| Formula | Space group | System | measured | Functional | Remark | Formation energy per atom [eV atom⁻¹] |
|---|---|---|---|---|---|---|
| Ge1 Sb2 Se2 Te2 | - | two-dimensional (2D) nanosheet | - | PET-OMat-S (machine-learned potential) | - | -0.17 |
| Al2 Ru1 | I4/mmm, no. 139 | - | - | DFT (r2SCAN) | doubtful: it includes the strain energy of another functional's geometry | -0.76 |
| BaSr2Ti3O9 | P-3m1 | - | - | DFT (PBEsol) | - | -3.24 |
| Ca1 Ge2 Hf1 Mg1 | Cmmm, no. 65 | - | - | MACE-MPA-0 (machine-learned potential) | - | -0.47 |
| Re1 S4 Tl1 | I41/amd, no. 141 | - | - | PET-MAD-S 1.6 (machine-learned potential) | - | -0.30 |
| ZrHfS3Se | P3m1 | - | - | PBE+D3(BJ) | - | -1.59 |
| Al2 Co2 Cu1 | R-3m, no. 166 | - | - | PET-OMat-S (machine-learned potential) | - | 0.02 |
| Hf2 O8 Sn1 Zr1 | Pmm2, no. 25 | - | - | RPBE | doubtful: it includes the strain energy of another functional's geometry | -2.70 |
| ferroelectric lithium tantalate | R3c, no. 161 | - | formation enthalpy = -1419.2 kJ/mol, or -2.9418 eV/atom (hexagonal, 298 K) | DFT (PBEsol) | doubtful: it includes the strain energy of another functional's geometry | -2.73 |
| MnFeNi2 | Cmmm | - | - | DFT (PBEsol) | - | -0.03 |
| Sr2RuBiO6 | P4/mmm | - | - | DFT (PBEsol) | - | -1.77 |
| hafnium titanate | Pmn21, no. 31 | - | HfTiO4 (orthorhombic alpha-PbO2 type, disordered, Pbcn): formation enthalpy = -2034 kJ/mol (powder, 298 K, oxide-melt solution calorimetry with tabulated oxide enthalpies) | SevenNet-l3i5 (machine-learned potential) | - | -3.25 |
| bismuth scandate | R3c, no. 161 | - | - | DFT (LDA) | doubtful: it includes the strain energy of another functional's geometry | -2.72 |
| C1 Cr1 N1 Ru1 | P63mc, no. 186 | - | - | LAK | doubtful: it includes the strain energy of another functional's geometry | 0.33 |
| Cr1 N3 Ta1 Ti1 | P-3m1, no. 164 | - | - | DFT (PBEsol) | - | -1.19 |
| Zn4Te3S | Cm | P1 order with 46% unlike pairs | - | LAK | doubtful: it includes the strain energy of another functional's geometry | -0.65 |